[GGA-PBEsol] Ag3PS4 (Pmn21), (100) surface, 11.3 Å film: conduction band minimum below the vacuum level = 3.85 eV
[SevenNet-0 (machine-learned potential)] Zn2SSe (10-10) surface (P63mc), 6.8 Å slab: E_surf = 0.38 J/m^2
[r2SCAN+rVV10] MgSn3O4 (Pmm2), sheet, 2 layers (remark: doubtful): E_vac − E_VBM = 5.07 eV
[GGA-PBEsol] Fe3Sn (Fm-3m): density of states within about 0.4 eV of the Fermi energy = 0.886 states/eV per atom, spin polarization P close to the Fermi level = -36.79 %, maximum atom-resolved spin moment = 2.555 μB; vs measured: Fe3Sn (D0_19, P63/mmc): ordered moment 2.27 μB (for Fe, 77 K)
[GGA-PBEsol] Mo6SnS8 Chevrel phase: cell length a = 9.058 Å, c = 11.33 Å; vs measured: a = 9.174, c = 11.367 Å (powder, diffraction)
[r²SCAN] SiSn (P-6m2): cell length a = 4.233 Å, c = 6.996 Å, crystallographic density D_x = 4.489 g/cc, mean nearest-neighbor separation = 2.487 Å, average distance between Sn and its 4 nearest neighbours = 2.661 Å
[optB88-vdW] SiGe3 (P-6m2), neutral Ge vacancy (site 3 of 3), 32-atom simulation cell, Si-rich chemical potentials (remark: doubtful: it includes the strain energy of another functional's geometry): formation enthalpy = 1.54 eV
[SevenNet-l3i5+D3(BJ) (machine-learned potential)] GaAl4As2P3 (P1): excess enthalpy over a mechanical mixture of I-4 GaAl4As5 and I-4 GaAl4P5 = -2.112 meV/atom
[GGA-PBE] BaPbHf2O6 (Amm2): cell volume per atom = 14.7 Å3/atom
[GGA-PBEsol] Si5CGe4 (Imm2), (100) surface, 5.6 Å film: E_surf = 1.07 J/m^2
[WC] NiSi, film with its surfaces parallel to the (001) planes, approximately 8 Å thick: density of states within about 0.2 eV of the Fermi energy = 0.508 states/eV per atom
[GGA-PBEsol] MgCd2TeS2 (Cc) (remark: doubtful: it relaxed to a cell whose proportions differ from the given one's by over 8%): calculated band gap = 1.27 eV
[GGA-PBEsol] pyrite CuS2, substitutional P on the S site, 1 out of 16: substitutional energy = 0.29 eV
[r²SCAN] CoNi3Si8 (Cmmm), substitutional Mn on the Ni site (site 1 of 2), 1 out of 6: density of states within about 0.4 eV of the Fermi energy = 0.228 states/eV per atom
[HSE] Sb3GaSe3STe2, two-dimensional crystal (remark: doubtful): E_vac − E_VBM = 5.14 eV
[PBE+D3(BJ)] NbWSe3S (Cm): crystallographic density D_x = 7.684 g/cc, mean nearest-neighbor separation = 2.491 Å, cell length a = 11.53 Å, b-axis length = 6.638 Å, c = 7.240 Å, interaxial angle β in the conventional cell = 121.6 deg